Compound; Space group; System; Theory; Remark; Highest phonon wavenumber at q = 0 (without LO–TO splitting) [cm⁻¹]; experimental value
NaO3; P21; -; PET-OMat-S (machine-learned potential); without LO-TO splitting; 1053; -
YMn2Ga2C; P4/mmm; -2% strain applied along the [100] axis; HSE06 hybrid DFT; without LO-TO splitting; 584; -
TiAl2Si; Cmcm; -; DFT (PBEsol); without LO-TO splitting; 428; -
Al5N2As2Sb; R3m; -; r2SCAN meta-GGA; without LO-TO splitting; 711; -
SnTiO3; P21/m; (010) in-plane biaxial strain of -1.2%; r²SCAN+rVV10; without LO-TO splitting; 794; unstrained SnTiO3 (R-3): highest zone-centre phonon = 706 cm⁻¹ (powder, 300 K, Raman)
CdZn2Te3; C2221; -; r2SCAN meta-GGA; without LO-TO splitting; 183; -
OsTlOCl4; C2/m; -; rVV10; without LO-TO splitting; 734; -
aluminum orthoniobate (AlNbO4); Cmmm; -3% strain applied along the [100] axis; DFT (PBEsol); without LO-TO splitting; 887; -
ZrTiSi; P-62m; -; PET-OMat-S (machine-learned potential); without LO-TO splitting; 421; -
CsRbH4N2; Pm; -; DFT (PBEsol); without LO-TO splitting; 3347; -
Cd4Hg2Se2TeS3; C2; at a pressure of 2 GPa; Stillinger-Weber (force field); without LO-TO splitting; 367; -
Au2AgZn; C2/m; -; DFT (PBEsol); without LO-TO splitting; 170; -
ordered LiGaS1.5Se0.5; C2; [001], [010] shear strain component = +2.25%; DFT (PBEsol); without LO-TO splitting; 379; -
ordered Hg0.25Zn0.75Se0.5Te0.5; R3m; +1% strain applied along the [1-100] axis; DFT (PBEsol); without LO-TO splitting; 219; -
SiNbC2; I41/amd; -; PET-OMat-S (machine-learned potential); without LO-TO splitting; 741; -
KInTe2; I-4m2; -; r2SCAN meta-GGA; without LO-TO splitting; 188; -
C49 hafnium disilicide; Cmcm; +1.5% (010) biaxial strain, out-of-plane dimension fixed; PET-OMat-S (machine-learned potential); without LO-TO splitting; 395; -
ordered Cd0.8Hg0.2S; I-4m2; -; r2SCAN meta-GGA; without LO-TO splitting; 289; -
TiAgAl; Immm; -; DFT (PBEsol); without LO-TO splitting; 348; -
Ca2Y4SO7; R3m; -; DFT (PBEsol); without LO-TO splitting; 518; -
C; Fd-3m; -0.5% uniaxial strain along [110]; r2SCAN meta-GGA; without LO-TO splitting; 1336; unstrained C (diamond, Fd-3m): highest zone-centre phonon = 1332 cm⁻¹ (single crystal, Raman)
RuAsTe; P21/c; [100], [010] shear strain component = +1.8%; DFT (PBEsol); without LO-TO splitting; 304; -
Ag2HgSnS2Se2; Fmm2; (001) in-plane biaxial strain of -1.2%; r2SCAN meta-GGA; without LO-TO splitting; 320; -
In6P5As; P-4m2; -; GFN1-xTB (tight binding); without LO-TO splitting; 354; -